Computed values

formula  symmetry  case  experiment  method  remark  result
BiSbAs2  R3m  -  -  DFT (LDA)  -  B0 38 GPa
SrRu2SiAs  I4mm  -  -  DFT-r2SCAN  -  electronic DOS in a window of about ±0.4 eV centered on the Fermi energy 0.447 states/eV per atom; highest zone-center phonon frequency of the computed cell 388.4 1/cm
orthorhombic ordered TaW0.5Mo1.5  Amm2  -  -  DFT-PBEsol  -  formation energy -0.1 eV atom⁻¹
tetragonal ZnLi2Br4  P-42m  -  -  vdW-DF-cx  -  formation energy -1.5 eV atom⁻¹
Hf2GaC  P63/mmc  -  -  DFT-r2SCAN  -  formation energy -0.9 eV atom⁻¹
hexagonal InZnTi4O2  P-6m2  +2.4% biaxial strain parallel to (10-10)  -  DFT-HSE06  -  lowest zone-centre optic mode frequency (negative when imaginary) 65.47 1/cm
MgMoN2  P63/mmc  at 12 GPa  MgMoN2 (P63/mmc) at ambient pressure: volume = 9.68 Å³/atom (298 K, diffraction)  AM05  -  volume per atom 9 Å3/atom
stannite CoCu2GeSe4  -  -  -  DFT-HSE06  -  magnetic moment 0.0 Bohr magnetons per atom
monoclinic TaTi2C2  C2/c  -  -  OFR2  -  volume per atom 12 Å3/atom
orthorhombic CdBeSSe  Pmc21  -  -  WC  -  harmonic mean of the directional hole effective masses 0.413 m0
tetragonal PtLuGe3  I4mm  -  -  PET-OMat-S (machine-learned potential)  -  volume per atom 20 Å3/atom
cubic ordered Mg0.25Hg0.75Se  P-43m  -  -  PET-OMAD-S (machine-learned potential)  -  formation energy -0.4 eV atom⁻¹
ScAuAg  I4mm  -  -  DFT-HSE06  -  volume per atom 19 Å3/atom
trigonal Al2Mg2Se3Te2  P-3m1  -  -  PBEsol+D3  -  electron effective mass 0.32 m0
rhombohedral As2SSe2  R-3m  -  -  PET-OMAD-S+D3(BJ) (machine-learned potential)  -  B0 56 GPa
trigonal Cu2ZnBaP2  P-3m1  -  -  DFT (LDA)  -  volume per atom 17 Å3/atom
Si-III  -  uniaxial strain ε = +1.2% along [111]  -  DFT (LDA)  -  strain energy Es 1.235 meV/atom; applied uniaxial stress (σ > 0 for tension) 1.861 GPa
cubic AlMn4Nb  F-43m  -  -  DFT-HSE06  -  lowest zone-centre optic mode frequency (negative when imaginary) -75.66 1/cm
trigonal ordered Cd0.125Mg0.875S0.625Se0.375  P3m1  -  -  PET-OMat-S (machine-learned potential)  -  B0 50 GPa
hexagonal BiSeBr  P63mc  under biaxial strain of +2.25% in the (0001) plane, other dimensions fixed  BiSeBr (Pnma): smallest direct gap = 1.54 eV (film, room-temperature photoluminescence peak)  r²SCAN+D3(BJ)+SOC  -  computed lowest direct bandgap 0.797 eV
rhombohedral Al3PdSc2  R-3m  -  -  MACE-MPA-0 (machine-learned potential)  -  GH 60.45 GPa; isotropic Young's modulus in the Voigt–Reuss–Hill (VRH) scheme 151.8 GPa; elastic stiffness constant C11 183.3 GPa; elastic stiffness constant C12 64.90 GPa; elastic stiffness constant C13 63.31 GPa; elastic stiffness constant C33 180.9 GPa
orthorhombic ordered HfSi0.5Ge0.5  Pmn21  -  -  DFT-r2SCAN  -  electronic DOS in a window of about ±0.4 eV centered on the Fermi energy 0.243 states/eV per atom; highest zone-center phonon frequency of the computed cell 352.1 1/cm; ΔE_mix vs. Pnma HfGe and Pnma HfSi 12.15 meV/atom
Mg3Ir2Cu  Cmmm  -  -  PET-OMat-S (machine-learned potential)  -  volume per atom 15 Å3/atom
monoclinic InSe  C2/m  +0.75% biaxial strain parallel to (100)  -  r²SCAN+D3(BJ)  doubtful: it relaxed to a cell whose proportions differ from the given one's by over 8%  lowest zone-centre optic mode frequency (negative when imaginary) 62.67 1/cm
tetragonal In2Zn5S8  I-4m2  -  -  DFT-PBEsol  -  εs 10
monoclinic SnSi4Ge2C  Cm  -1.5% biaxial strain parallel to (001)  -  DFT-r2SCAN  -  lattice parameter along the a axis 12.27 Å; lattice constant b 3.682 Å; unit-cell parameter c 6.782 Å; crystallographic density Dx 4.268 g cm⁻³; mean NN distance 2.179 Å; shortest Sn nearest-neighbour distance 2.544 Å
tetragonal BiZrTi  I4/mmm  -  -  DFT-PBEsol  -  elastic stiffness constant C33 196.7 GPa; elastic stiffness constant C44 7.08 GPa; Poisson's ratio νH in the Hill approximation 0.410
trigonal ordered ScIn0.5Ga0.5O3  P-3m1  -  -  MACE-MPA-0 (machine-learned potential)  -  elastic stiffness constant C44 64.25 GPa; Poisson's ratio νH in the Hill approximation 0.370; aggregate compressional wave velocity VP 6.457 km s⁻¹; polycrystalline transverse sound velocity 2.929 km s⁻¹; Debye temperature from elastic wave velocities 422.5 K
trigonal GaIn2P2As  P3m1  -  -  DFT (LDA)  -  computed energy gap 0.0 eV
Li2In  I4/mmm  on the lattice of Mg2In  -  DFT-PBEsol  doubtful  mean magnitude of the group velocity on the Fermi surface 8.983 10⁵ m/s
GaAl4N2P3  I-4m2  -3.6% biaxial strain in the (001) plane  -  DFT-r2SCAN  -  lattice parameter along the a axis 3.449 Å; unit-cell parameter c 25.59 Å; crystallographic density Dx 3.259 g cm⁻³; mean NN distance 2.094 Å; shortest Ga nearest-neighbour distance 2.266 Å; distance from Ga to its farthest first-shell neighbor 2.266 Å
triclinic ordered AgTe0.25S1.75  P1  +3.6% biaxial strain parallel to (001)  -  DFT (LDA)  -  computed energy gap 1.1 eV